DFT results

1. sodium bismuth titanate (NaBiTi₂O₆) [R3, no. 146], +0.8% axial strain in the [0001] direction: r²SCAN volume 11.8 Å³/atom
2. AlGa₃N₄ [P4̄3m, no. 215], (001) in-plane biaxial strain of +0.8%: GFN1-xTB (tight binding) energy relative to the unstrained cell 0.744 meV/atom, mean in-plane stress, positive in tension 1.160 GPa
3. AlB₂GaN₆Sc₂ [Cm, no. 8], +2% axial strain in the [100] direction: GGA-PBE lattice constant a 10.81 Å, lattice constant b 2.973 Å, lattice constant c 8.060 Å, density 3.806 g/cm³, mean distance to the nearest neighbour 1.739 Å, shortest distance from Sc to its first shell of neighbours 2.028 Å
4. GeSi₅ [P3m1, no. 156], at 2 GPa: GGA-PBEsol lattice constant a 3.848 Å, lattice constant c 9.414 Å, density 2.930 g/cm³, mean distance to the nearest neighbour 2.345 Å, shortest distance from Ge to its first shell of neighbours 2.369 Å, longest distance from Ge to its first shell of neighbours 2.390 Å
5. hcp Ni [P63/mmc]: EAM (force field) elastic Debye temperature 445.7 K; vs measured: Ni (Fm-3m): Debye temperature 440 K (calorimetric, fit at T near theta/2)
6. Co₃FeNi₃Pt [Pmm2, no. 25], +2.4% axial strain in the [010] direction: GGA-PBE net magnetic moment 1.27 μB/atom
7. rhombohedral antimony [R3̄m, no. 166], at 8 GPa: LDA mean Fermi velocity 6.893 10⁵ m/s
8. NbSn₂ [Fddd, no. 70], -1.2% axial strain in the [001] direction: GGA-PBEsol density of states within about 0.4 eV of the Fermi level 0.519 states/eV per atom, energy relative to the unstrained cell 1.643 meV/atom, uniaxial stress, positive in tension -1.959 GPa
9. yttrium orthoaluminate (YAlO₃) [Imma, no. 74]: GGA-PBEsol (remark: doubtful: it includes the strain energy of another functional's geometry) energy relative to the Pm-3m structure -105.5 meV/atom
10. Mo₂SSe₃, isolated sheet, uniaxial ε = +3.2% along the shortest lattice translation: HSE06@PBE computed band gap 1.99 eV
11. AgSTeY [Pmm2, no. 25], in the ScAgSTe lattice: AM05 computed band gap 0.40 eV
12. Si₇Sn [P3m1, no. 156], under biaxial strain of +2% in the (0001) plane, other dimensions fixed: GGA-PBEsol density of states within about 0.2 eV of the Fermi level 0.085 states/eV per atom, energy relative to the unstrained cell 10.30 meV/atom, mean in-plane stress, positive in tension 3.753 GPa
13. AlLa₅O₉ [P3m1, no. 156]: HSE06@PBE computed band gap 3.88 eV
14. ZrWO5 [Pmn21]: GGA-PBEsol lattice constant a 3.839 Å, lattice constant b 3.906 Å, lattice constant c 13.39 Å, density 5.872 g/cm³, mean distance to the nearest neighbour 1.896 Å
15. WMoS3Se [P3m1], -1.6% biaxial strain in the (0001) plane: GFN1-xTB (tight binding) (remark: doubtful: it relaxed to a cell whose proportions differ from the given one's by over 8%) volume 17.2 Å³/atom
16. Os₂ReSi₂Y [Cmmm, no. 65]: LDA (remark: doubtful) density of states within about 0.2 eV of the Fermi level 0.728 states/eV per atom
17. NiAs-type zirconium monotelluride: GGA-PBEsol (remark: doubtful) mean Fermi velocity 3.117 10⁵ m/s
18. CaClF [P4/nmm, no. 129], (001) in-plane biaxial strain of +0.75%: r2SCAN+D3(BJ) mean electron effective mass 0.64 m_e
19. ScTaFe3Pt3 [P-4m2]: PET-OMat-S (machine-learned potential) lowest optical phonon at the zone centre (negative if imaginary) 81.67 cm⁻¹
20. HINi [P6₃/mmc, no. 194], +1.5% axial strain in the [0001] direction: GGA-PBE mean transverse strain -0.189 %
21. zirconia (ZrO₂) [Fm3̄m, no. 225]: r2SCAN+rVV10 volume 10.9 Å³/atom; vs measured: volume 10.99 Å³/atom (diffraction)
22. BaHfO₆SrZr [F4̄3m, no. 216]: r²SCAN (remark: doubtful) hole mass (harmonic mean over directions) 1.262 m_e
23. BiGaSeTe₂ [R3m, no. 160]: PET-OMat-S+D3(BJ) (machine-learned potential) (remark: without LO-TO splitting) highest zone-center phonon frequency 167 cm-1
24. GeO₈Si₃ [P3, no. 143]: PBE0@PBE computed band gap 7.41 eV
25. Fe₂NiPt [Pmmm, no. 47], in the Ru₂PtNi lattice: r²SCAN net magnetic moment 1.78 μB/atom
26. MoNbSe₄, isolated sheet, biaxial strain ε∥ = +1.6%: PET-MAD-S 1.6 (machine-learned potential) energy relative to the unstrained cell 5.591 meV/atom, mean in-plane stress, positive in tension 1.617 N/m
27. MoO₆W [Amm2, no. 38], (001) in-plane biaxial strain of -1.6%: GGA-PBEsol lattice constant a 7.274 Å, lattice constant b 5.399 Å, lattice constant c 5.610 Å, density 5.665 g/cm³, mean distance to the nearest neighbour 1.779 Å, shortest distance from Mo to its first shell of neighbours 1.731 Å
28. C₆Si₅Sn [C2, no. 5], (100) in-plane biaxial strain of +0.8%: GFN1-xTB (tight binding) computed band gap 1.96 eV
29. Mg2GeHfO6 [R3]: PBE0@PBE computed band gap 6.60 eV
30. Rh3Pb2Se2 [R-3m], at 8 GPa: GGA-PBE volume 19.5 Å³/atom
31. AlAs₂Ga₃Sb₂ [Cm, no. 8]: GGA-PBEsol bulk modulus 60 GPa
32. Li₂NbO₆Ta [R3̄, no. 148]: GGA-PBEsol computed smallest direct gap 2.992 eV